First-principles data

Within r2SCAN+D3(BJ)-ATM, tetragonal Pd5SnSe2 (I4/mmm, #139) is found to have a V/N of 18.1 A^3/atom.
AlB2-type WB2 was studied in PET-MAD-S 1.6 (machine-learned potential), where its V/N equals 8.7 A^3/atom. In the lab, it shows a volume of 8.03 Å³/atom (diffraction).
MnP-type PtGe (Pnma) (+3% biaxial strain in the (001) plane) was studied in DFT-PBEsol, where its V/N equals 16.6 A^3/atom. In the lab, unstrained PtGe (Pnma) shows a volume of 16.08 Å³/atom (diffraction).
Within SevenNet-l3i5 (machine-learned potential), In2AsSb (Cm) is found to have a V/N of 33.0 A^3/atom.
Within DFT-PBEsol, Ba2SrO3 (Cmcm) (at 4.5 GPa) is found to have a V/N of 17.8 A^3/atom.
tetragonal AgMg2GaO4 (I-42m, #121) was studied in MS1, where its V/N equals 12.7 A^3/atom.
Ru3Ni2 (Cmmm) was studied in DFT-PBEsol, where its V/N equals 12.3 A^3/atom.
Within r2SCAN+D3(BJ)-ATM, CsAgZnSe2 (I-4m2) is found to have a V/N of 26.7 A^3/atom.
Within HSE12s, tetragonal InNiCu2Sn8 (I4/mmm, #139) is found to have a V/N of 23.9 A^3/atom.
Within r2SCAN+rVV10, Co2HfSi2 (Fmmm) is found to have a V/N of 13.0 A^3/atom.
beta-Al2TiO5 (Cmcm) (+2.4% uniaxial strain along [010]) was studied in MACE-MPA-0 (machine-learned potential), where its V/N equals 10.6 A^3/atom.
Within rev-vdW-DF2, rhombohedral Te2As2S (R-3m, #166) (at 1 gigapascals) is found to have a V/N of 24.9 A^3/atom.